DFT results

ordered Hf₀.₂₅Ti₀.₇₅O₂ (#12), +3.6% biaxial strain in the (001) plane by HSE → calculated energy band gap 3.27 eV
intermetallic LiMgPt₄ (#174), +1.2% biaxial strain in the (0001) plane by LAK → calculated energy band gap 0.00 eV
Ba2TiSnO6 (P4/mmm), at 12 GPa by PBE0 → calculated energy band gap 4.18 eV
lanthanum vanadium telluride (LaVTe₄) (#10) by HSE → calculated energy band gap 0.00 eV
GeSe, isolated sheet by GGA-PBEsol → calculated energy band gap 0.87 eV
palladium sulfide (PdS) (#131) by HSE → calculated energy band gap 1.07 eV [experiment: PdS (P42/m): band gap = 1.6 eV (approximate, n-type)]
InTe (P-6m2) by GW (G0W0@PBE) → calculated energy band gap 0.70 eV [experiment: InTe (I4/mcm): band gap = 0.22 eV (polycrystal, optical absorption)]
TaSe2 (P63/mmc), at 2 GPa by r²SCAN+rVV10 → calculated energy band gap 0.00 eV [experiment: TaSe2 (P63/mmc) at ambient pressure: band gap = 0 eV (a metal, no gap)]
lithium scandium fluoride (LiScF₄) (#166) by rev-vdW-DF2 → calculated energy band gap 5.93 eV
molybdenum niobium sulfide (MoNbS₄) (#187) by rev-vdW-DF2 → calculated energy band gap 0.00 eV
thallium indium bismuth fluoride (TlInBi₂F₈) (#8), +1% uniaxial strain along [100] by HSE06@PBE → calculated energy band gap 4.29 eV
GeZnO₂ (#129) by SCAN → calculated energy band gap 0.00 eV
cadmium vanadium nitride (CdVN₂) (#166), on the lattice of MnVN2 by r²SCAN → calculated energy band gap 0.00 eV
Na2LiF3 (P-3m1), +2% biaxial strain in the (0001) plane by GW (G0W0@PBE) → calculated energy band gap 10.61 eV
ordered LiCd₀.₅Zn₀.₅P (#160), +2% biaxial strain in the (0001) plane by GGA-PBEsol → calculated energy band gap 0.86 eV
ordered TiNCl₀.₅Br₀.₅ (#25) by PBE+D2 → calculated energy band gap 0.62 eV
beta-tin Si (I41/amd), +4.5% uniaxial strain along [110] by GGA-PBE → calculated energy band gap 0.00 eV [experiment: unstrained Si (phase not stated): band gap = 1.12 eV (indirect, intrinsic)]
Nb₂SeC (#44) by GGA-PBEsol → calculated energy band gap 0.00 eV
NbMnC (Pnc2), +1.2% uniaxial strain along [001] by r²SCAN → calculated energy band gap 0.00 eV
cubic perovskite PbSnO3 (Pm-3m) by GW (G0W0@PBE) → calculated energy band gap 2.21 eV [experiment: PbSnO3 (Fd-3m): band gap = 2.8 eV (powder, UV-vis diffuse reflectance)]
Tl₂BiSbTe₄ (#12) by r²SCAN → calculated energy band gap 0.47 eV
ordered Zr₀.₂₅Ti₀.₇₅O₂ (#115) by GFN1-xTB (tight binding) → calculated energy band gap 1.60 eV
RbGeI3 (Pm-3m) by PBEsol+D3 → calculated energy band gap 0.37 eV
SnSi2 (P3m1) by SCAN → calculated energy band gap 0.00 eV
Ga₃Se₂S (#8) by PBE+D3(BJ) → calculated energy band gap 1.04 eV
MoTiSSe₃ (#156), at 3 GPa by DFT-LDA → calculated energy band gap 0.00 eV
barium aluminum hafnium oxide (BaAl₂HfO₆) (#123) by LDA (VWN) → calculated energy band gap 2.04 eV
Y2GaVO7 (Cm), -2.25% uniaxial strain along [010] by GGA-PBEsol → calculated energy band gap 2.95 eV
scandium titanium nitride (Sc₅TiN₆) (#164) by GGA-PBE → calculated energy band gap 0.00 eV
BiRu2AlO6 (R3) by r²SCAN → calculated energy band gap 0.00 eV
Cd₂BeS₂Se (#156) by PBE+D3(BJ) → calculated energy band gap 1.00 eV
TaNbP2 (P-6) by LAK → calculated energy band gap 0.00 eV